Simulation summary

Calculations on H-phase Ti2CS (P = 10 GPa) with LDA yield a density of states within about 0.2 eV of the Fermi level of 0.226 states/eV per atom.
With PBEsol, we obtain for Na2Te (Fm-3m) (at 6 GPa) a theoretical smallest direct gap of 2.567 eV.
With LDA, we obtain for Cr (Im-3m) (remark: doubtful) a density of states within about 0.4 eV of the Fermi level of 0.725 states/eV per atom.
In the lab, Be2B (Fm-3m) shows a density of 1.89 g/cm³ (cubic) and a = 4.67 Å (cubic). With PBEsol, we obtain for antifluorite Be2B a density of 2.029 g/cm³, a mean distance to the nearest neighbour of 1.972 Å, a lattice constant a of 4.554 Å and a mean distance from the B site to its 8 nearest neighbours of 1.972 Å.
With LDA, we obtain for MoRuSi (molybdenum ruthenium silicide) (F-43m) an elastic constant C44 of 102.5 GPa, a Poisson's ratio (Hill average) of 0.344, a longitudinal speed of sound in a polycrystal of 6.600 km/s, a transverse speed of sound in a polycrystal of 3.214 km/s and an elastic Debye temperature of 430.4 K.
Calculations on the Ti-Mo-Cu compound TiMoCu2 (P-6m2) with WC (remark: doubtful) yield a mean Fermi velocity of 2.947 10⁵ m/s.
With PBE, we obtain for CsCl-type AlIr (P = 10 GPa) (remark: without LO-TO splitting) a highest zone-center phonon frequency of 305 cm⁻¹.
Experimentally, PdTe2 (P-3m1) at ambient pressure has a band gap of 0 eV (a metal, no gap). Calculations on PdTe2 (palladium telluride) (P-3m1) (P = 2 GPa) with PBEsol yield a theoretical band gap of 0.0 eV.
Calculations on Al2Nb4CN (P-3m1) with r2SCAN yield a density of states within about 0.2 eV of the Fermi level of 0.310 states/eV per atom, a shear modulus (Hill average) of 117.1 GPa, a Young's modulus (Hill average) of 293.2 GPa, an elastic constant C11 of 328.2 GPa, an elastic constant C12 of 128.5 GPa and an elastic constant C13 of 131.8 GPa.
With PBEsol, we obtain for A15 Ta3Au (Pm-3n) (remark: without LO-TO splitting) a highest zone-center phonon frequency of 209 cm⁻¹.
With PET-OMat-S (machine-learned potential), we obtain for AlBP2 (R3m) a volume of 16 Å³ per atom.
As measured, CsF (Fm-3m) has a shear modulus of 9.61 GPa (NaCl structure, polycrystal, 298 K, Voigt-Reuss-Hill average of single-crystal constants, from single-crystal elastic constants), a Young's modulus of 25.41 GPa (NaCl structure, polycrystal, 298 K, Voigt-Reuss-Hill average of single-crystal constants, from single-crystal elastic constants), a C11 of 44.06 GPa (NaCl structure, single crystal, 298 K, adiabatic, ultrasonic) and a C12 of 13.8 GPa (NaCl structure). Calculations on B1 CsF with PBEsol yield a hole mass (harmonic mean over directions) of 1.809 m_e, a shear modulus (Hill average) of 10.95 GPa, a Young's modulus (Hill average) of 28.80 GPa, an elastic constant C11 of 50.36 GPa and an elastic constant C12 of 13.89 GPa.
With PBEsol, we obtain for ScAlN2 (scandium aluminum nitride) (R3m) a shear modulus (Hill average) of 56.16 GPa, a Young's modulus (Hill average) of 151.4 GPa, an elastic constant C11 of 276.2 GPa, an elastic constant C12 of 109.7 GPa and an elastic constant C13 of 98.32 GPa.
With PBEsol, we obtain for In2AlP3 (indium aluminum phosphide) (I-4m2) a bulk modulus of 73 GPa.
With PBEsol, we obtain for NbVC (niobium vanadium carbide) (P3m1) a formation energy of -0.5 eV per atom.
With LDA, we obtain for Al2PSb (P-4m2) (under uniaxial strain of +0.75% in the [001] direction) a theoretical band gap of 0.5 eV.
In experiments on unstrained Ga (Cmce), the electron–phonon coupling constant is 0.4. Calculations on Ga-I (under uniaxial strain of -0.5% in the [100] direction) with PBEsol yield an electron-phonon coupling constant λ of 0.425 and an electrons' mean free path at 300 K of 13.12 nm.
With r2SCAN, we obtain for fluorite-type Sn2Pt a resistivity at 300 K of 12 μΩ cm.
Calculations on B2NAs (P-4m2) (under biaxial strain of -1% in the (001) plane) with r2SCAN yield a strain normal to the (001) plane of 0.413 %.
When Ir2La (Fd-3m) is measured, the band gap is 0 eV (a metal, no gap). Calculations on C15 Ir2La with PBEsol yield a theoretical band gap of 0.0 eV.
Calculations on ZnSiN2 (R3m) with revPBE+D3(BJ) (remark: without LO-TO splitting) yield a highest zone-center phonon frequency of 1030 cm⁻¹.
With PET-OMAD-S (machine-learned potential), we obtain for Hf2VB6 (R-3m) a shear modulus (Hill average) of 211.6 GPa, a Young's modulus (Hill average) of 490.6 GPa, a highest zone-centre vibration of the computed cell of 843.0 cm⁻¹, an energy of mixing from HfB2 and VB2 in the P6/mmm structure of 48.71 meV/atom, a Poisson's ratio (Hill average) of 0.159 and a longitudinal speed of sound in a polycrystal of 7.384 km/s.
With PBEsol, we obtain for B2AsSb (R3m) (under uniaxial strain of -0.75% in the [0001] direction) a hole mass (harmonic mean over directions) of 0.222 m_e, a shear modulus (Hill average) of 102.1 GPa, a Young's modulus (Hill average) of 239.2 GPa, an elastic constant C11 of 262.3 GPa and an elastic constant C12 of 51.68 GPa.
Calculations on Hf3SnO8 (hafnium tin oxide) (Immm) with r2SCAN+rVV10 (remark: doubtful: it includes the strain energy of another functional's geometry) yield an energy of mixing from SnO2 and HfO2 in the P42/mnm structure of 15.29 meV/atom.
With MACE-MPA-0 (machine-learned potential), we obtain for ZnGeN2 (R-3m) a formation energy of 0.2 eV per atom.
With WC+SOC, we obtain for the Cu-Rh-Pt compound Cu2RhPt (I4/mmm) a density of states within about 0.2 eV of the Fermi level of 1.435 states/eV per atom and a mean Fermi velocity of 2.408 10⁵ m/s.
Calculations on the Mo-Ag compound Mo3Ag (Pm-3n) with PET-OMat-S (machine-learned potential) (remark: without LO-TO splitting) yield a highest zone-center phonon frequency of 226 cm⁻¹.
With MACE-MPA-0 (machine-learned potential), we obtain for the Ca-Cu compound CaCu5 (P6/mmm) a formation energy of -0.1 eV per atom.
In the lab, Li2O (Fm-3m) at ambient pressure shows a band gap of 8.0 eV (single crystal). With PBE0@PBE, we obtain for antifluorite Li2O (P = 5 GPa) a theoretical band gap of 7.5 eV.
Calculations on delta′-NbN (P63/mmc) (biaxially strained by +2.4% in the (0001) plane, cell otherwise fixed) with PET-MAD-S 1.6 (machine-learned potential) yield an energy relative to the unstrained cell of 24.61 meV/atom and a mean in-plane stress, positive in tension of 14.81 GPa.
Calculations on Ga2AlP3 (gallium aluminum phosphide) (I-4m2) with MS2 yield a hole mass (harmonic mean over directions) of 0.284 m_e.
Calculations on D022 Al3Nb with r2SCAN (remark: doubtful) yield a Drude plasma energy (mean over directions) of 1.599 eV, a Drude plasma energy (in the basal plane) of 1.564 eV, a Drude plasma energy (along c) of 1.665 eV and a resistivity times mean free path, ρλ (along c) of 70.72 10⁻¹⁶ Ω m².